Simulation summary

Q: What does HSE06 hybrid DFT give for FeNiP (space group P4/nmm, No. 129) (remark: doubtful)?
A: The calculated band gap E_g is 0.00 eV.

Task: estimate the evGW0@r2SCAN result for cadmium titanium oxide (CdTiO₃) (space group R3c, No. 161).
Answer: calculated band gap E_g 4.19 eV
As measured, CdTiO3 (Pnma) has a band gap of 2.8 eV (powder, diffuse reflectance).

Q: What does SOGGA give for AgNiZn₂ (space group P4/mmm, No. 123)?
A: The calculated band gap E_g is 0.00 eV.

Q: What does r2SCAN meta-GGA give for GaAl3N4 (space group R3m) (+2% biaxial strain in the (0001) plane)?
A: The calculated band gap E_g is 3.52 eV.
In the lab, Al0.75Ga0.25N (alloy, wurtzite, P63mc) shows a band gap of 5.25 eV (film, 300 K, deep-UV photoluminescence).

Q: What does r2SCAN+rVV10 give for Mg₅ZnSe (space group P4/mmm, No. 123)?
A: The calculated band gap E_g is 0.00 eV.

Task: estimate the r2SCAN meta-GGA result for BaLi₂AlS₄ (space group I222, No. 23).
Answer: calculated band gap E_g 0.00 eV

Q: What does HSE06 hybrid DFT give for C40 chromium disilicide (at 15 GPa)?
A: The calculated band gap E_g is 1.26 eV.
In experiments on CrSi2 (C40 hexagonal, P6222) at ambient pressure, the band gap is 0.35 eV (indirect).

Q: What does HSE06 hybrid DFT give for ordered Ga₀.₂Al₀.₈N (space group R3m, No. 160)?
A: The calculated band gap E_g is 4.11 eV.

Q: What does HSE06 hybrid DFT give for Sr₂LaTaO₆ (space group R3̄, No. 148) (on the lattice of Ba2LaTaO6)?
A: The calculated band gap E_g is 5.13 eV.

Task: estimate the DD-r2SCANH result for Rb₂NaAgTiTe₄ (space group C222, No. 21).
Answer: calculated band gap E_g 2.23 eV

Task: estimate the HSE06 hybrid DFT result for LaTi2NiPd (space group I4mm).
Answer: calculated band gap E_g 0.00 eV

Task: estimate the HSE06 hybrid DFT result for TiV₂C₂ (space group Immm, No. 71).
Answer: calculated band gap E_g 0.00 eV

Q: What does PBEsol+DMFT give for HfRu₄Zn₂Ge (space group P4/mmm, No. 123)?
A: The calculated band gap E_g is 0.00 eV.

Q: What does HSE12 give for LiSnAs (space group P6₃mc, No. 186)?
A: The calculated band gap E_g is 0.00 eV.

Q: What does r2SCANh give for Cu₂GaAlOSe₃ (space group P1, No. 1) (on the lattice of Cu2InAlOSe3)?
A: The calculated band gap E_g is 1.44 eV.

Q: What does DFT-LDA give for Cd₃PbSe₄ (space group Pm3̄m, No. 221)?
A: The calculated band gap E_g is 0.00 eV.

Q: What does rMGGAC give for Si₂CGe (space group P6₃mc, No. 186) (-2.25% biaxial strain in the (0001) plane, other dimensions held)?
A: The calculated band gap E_g is 0.00 eV.

Task: estimate the DFT-LDA result for half-Heusler TaFeSb.
Answer: calculated band gap E_g 0.85 eV
Measurements on it find a band gap of 0.53 eV (room-temperature FTIR reflectance).

Task: estimate the PBEsol+SOC result for PdNiP (space group P6̄2m, No. 189).
Answer: calculated band gap E_g 0.00 eV

Q: What does SOGGA give for Sc₂ZnAl (space group Fm3̄m, No. 225)?
A: The calculated band gap E_g is 0.00 eV.

Task: estimate the DFT (PBEsol) result for CaMgRh₂O₂ (space group Fmmm, No. 69).
Answer: calculated band gap E_g 0.00 eV

Task: estimate the HSE06 hybrid DFT result for chalcopyrite copper aluminum telluride (+3% biaxial strain in the (100) plane).
Answer: calculated band gap E_g 1.99 eV
Measurements on unstrained CuAlTe2 (I-42d) find a band gap of 2.06 eV (approximate).

Task: estimate the HSE06 hybrid DFT result for KTlI₂ (space group R3m, No. 160) (on the lattice of RbTlI2).
Answer: calculated band gap E_g 3.64 eV

Task: estimate the DFT-LDA result for LiLu₂NbO₆ (space group R3, No. 146).
Answer: calculated band gap E_g 3.74 eV